[WC] Co2FeAl (Fm-3m): net magnetic moment μ = 1.24 μB/atom [expt.: saturation moment per atom 1.317 μB]
[optB86b-vdW] VReTe4 (#187), at 0.5 GPa: net magnetic moment μ = 0.14 μB/atom
[GGA-PBEsol] CoPd (#59), +1.5% biaxial strain in the (010) plane, other dimensions held: net magnetic moment μ = 1.07 μB/atom [expt.: unstrained CoPd (Fm-3m): saturation moment per atom 1.16 μB (extrapolated to 0 K and infinite field, magnetic induction)]
[PBE+U] EuAu3In3 (#59): net magnetic moment μ = 1.01 μB/atom
[GGA-PBE] TiFeCoNi (#99): net magnetic moment μ = 0.81 μB/atom
[GGA-PBE] CoFe (#38), -0.5% uniaxial strain along [001]: net magnetic moment μ = 2.18 μB/atom [expt.: unstrained CoFe (CuZn type, Pm-3m): saturation moment per atom 2.35 μB (0 K, ordered state)]
[HSE06] PrBiSe2Cl2 (#99), on the lattice of PrBiTe2Cl2: net magnetic moment μ = 0.33 μB/atom
[GGA-PBEsol] Mn3Co3Pt2 (#99), -1% biaxial strain in the (001) plane (remark: not the ground state): net magnetic moment μ = 2.01 μB/atom
[GGA-PBEsol] Ni3Fe (#166), +3% biaxial strain in the (0001) plane, other dimensions held: net magnetic moment μ = 1.12 μB/atom [expt.: unstrained Ni3Fe (Cu3Au type, Pm-3m): saturation moment per atom 1.2 μB (0 K, ordered state)]
[r²SCAN] iron oxyfluoride (#31), -1.2% biaxial strain in the (001) plane: net magnetic moment μ = 0.00 μB/atom
[LDA] VNbO4 (Pmma), +1.5% uniaxial strain along [010]: net magnetic moment μ = 0.27 μB/atom
[HSE03] cubic SrRuO3 (Pm-3m) (remark: not the ground state): net magnetic moment μ = 0.40 μB/atom [expt.: SrRuO3 (perovskite): saturation moment per atom 0.32 μB (approximate, ground state)]
[AM05] MgNiO2 (#156), on the lattice of FeNiO2: net magnetic moment μ = 0.50 μB/atom
[r²SCAN] Heusler TiCo2Sn (Fm-3m): net magnetic moment μ = 0.50 μB/atom [expt.: saturation moment per atom 0.4925 μB (L2_1 Heusler, 5 K, SQUID magnetometry)]
[GGA-PBEsol] ilmenite-type SnMnO3, at 5 GPa: net magnetic moment μ = 0.00 μB/atom
[WC] RuCoNi (#156), +1% biaxial strain in the (0001) plane: net magnetic moment μ = 0.56 μB/atom
[LAK] Ta2Cr2TiC5 (I4/mmm): net magnetic moment μ = 0.50 μB/atom
[GGA-PBE] TiCrC2 (#123), on the lattice of TiNbC2: net magnetic moment μ = 0.46 μB/atom
[r²SCAN] CsNiW2O8 (P-3m1): net magnetic moment μ = 0.25 μB/atom
[WC] TeMoN2Br2 (#187) (remark: doubtful): net magnetic moment μ = 0.00 μB/atom
[GGA-PBE] NaMn7O7F (#156), +0.8% uniaxial strain along [0001] (remark: not the ground state): net magnetic moment μ = 2.19 μB/atom
[RPBE] CdCo2O3 (P3m1), at 16 GPa: net magnetic moment μ = 0.87 μB/atom
[LAK] CrWN2 (#44): net magnetic moment μ = 0.50 μB/atom
[GGA-PBEsol] nickel germanate (#227), +0.8% biaxial strain in the (001) plane: net magnetic moment μ = 0.57 μB/atom